Calculated properties

## α-cobaltous sulfate, under biaxial strain of -1.2% in the (100) plane
DFT (PBE) results
calculated band gap E_g: 0.27 eV

## PtHfSi (Pnma, no. 62), under biaxial strain of +0.5% in the (001) plane
DFT (PBEsol) results
mean atomic volume: 15.9 Å^3/atom
lab value: unstrained PtHfSi (Pnma): volume = 15.91 Å³/atom (diffraction)

## cassiterite (tin(IV) oxide), under biaxial strain of +2% in the (001) plane
DFT (LDA) results
remark: doubtful
strain energy E_s: 8.445 meV/atom

## NbSiC2 (P63mc, no. 186)
PET-OMAD-S (machine-learned potential) results
bulk elastic modulus: 192 GPa

## Hf2SrBaO6 (R3m, no. 160)
MACE-MPA-0+D3(BJ) (machine-learned potential) results
remark: doubtful
lowest optical phonon frequency at Γ (imaginary shown as negative): -126.6 cm-1

## GaAl2InAs3Sb (P1, no. 1), P1 ordered phase, 58% dissimilar pairs
hybrid DFT (HSE06) results
calculated band gap E_g: 1.18 eV

## BiFeO3 (bismuth iron oxide) (R3c, no. 161), under biaxial strain of +2% in the (10-10) plane
SevenNet-l3i5 (machine-learned potential) results
mean atomic volume: 13.2 Å^3/atom
lab value: unstrained BiFeO3 (R3c): volume = 12.46 Å³/atom (298 K, diffraction)

## Cu7Al (R-3m), -1.6% biaxial strain in the (11-20) plane
EAM (force field) results
mean atomic volume: 12.0 Å^3/atom

## VPd2O4 (P42/mbc, no. 135)
PBE+U results
mean atomic volume: 15.1 Å^3/atom

## MgZnSe2 (P3m1), +2.25% uniaxial strain along [0001]
PBEsol+D3 results
calculated minimum direct band gap: 1.741 eV

## AlGa3O6 (R3, no. 146), under biaxial strain of +3% in the (0001) plane
DFT (LDA) results
conduction-band effective mass: 0.23 m_0

## YTe (yttrium monotelluride) (P63/mmc, no. 194)
revPBE results
mean atomic volume: 30.1 Å^3/atom
lab value: YTe (Fm-3m): volume = 28.30 Å³/atom (diffraction)

## quartz-type gallium(III) phosphate, under biaxial strain of -1% in the (0001) plane
DFT (PBE) results
lattice strain perpendicular to the (0001) planes: 0.506 %

## In4TeSeS2 (P3m1, no. 156)
PBE+D3 results
mean atomic volume: 30.1 Å^3/atom

## TiO2 (titanium(IV) oxide) (Pnma, no. 62)
DFT (r2SCAN) results
remark: doubtful: it includes the strain energy of another functional's geometry
total energy with respect to the rutile-type structure: 65.11 meV/atom

## HgCdS2 (P4/mmm)
PET-MAD-S 1.6 (machine-learned potential) results
lowest optical phonon frequency at Γ (imaginary shown as negative): 52.95 cm-1

## auricupride (AuCu3)
DFT (LDA) results
remark: doubtful: it includes the strain energy of another functional's geometry
formation energy: -0.01 eV/atom
lab value: formation enthalpy = -29 kJ/mol (320 K)

## MoWN2 (P-6m2, no. 187), under biaxial strain of -2% in the (0001) plane
PET-MAD-S 1.6 (machine-learned potential) results
lowest optical phonon frequency at Γ (imaginary shown as negative): 104.1 cm-1

## Cs2RbTaO8 (I-42m), +2% biaxial strain in the (001) plane
DFT (LDA) results
lattice parameter a: 7.349 Å
c: 7.600 Å
ρ: 5.341 g cm⁻³
nearest-neighbor distance averaged over all atoms: 1.856 Å
shortest Cs–neighbor distance in the first coordination shell: 2.916 Å
largest Cs–ligand distance in the first coordination shell: 3.368 Å

## CdGeAs2 (cadmium germanium diarsenide) (I-42d, no. 122), lattice fixed to that of CdSiAs2
optB88-vdW results
remark: without LO-TO splitting
ω_max(Γ): 263 cm-1
lab value: unstrained CdGeAs2 (I-42d): highest zone-centre phonon = 273.7 cm⁻¹ (room-temperature micro-Raman)

## Al2Co (I4/mmm, no. 139)
RPBE results
DOS within ~0.2 eV of E_F: 0.520 states/eV per atom
⟨v_F⟩: 3.034 10⁵ m/s
G_H: 64.43 GPa
aggregate Young's modulus Y (VRH): 168.1 GPa
Poisson's ratio ν_H in the Hill approximation: 0.305

## CoMnZr12Te4 (P-62m, no. 189), under biaxial strain of +1% in the (0001) plane
SevenNet-0 (machine-learned potential) results
strain energy E_s: 1.820 meV/atom
average in-plane stress (σ_xx + σ_yy)/2 (tensile > 0): 1.345 GPa

## simple cubic elemental antimony
LDA+SOC results
⟨v_F⟩: 15.61 10⁵ m/s

## MgF2 (Imma), started as Imma
PET-MAD-S 1.6 (machine-learned potential) results
mean atomic volume: 18.0 Å^3/atom
lab value: MgF2 (P42/mnm): volume = 10.73 Å³/atom (diffraction)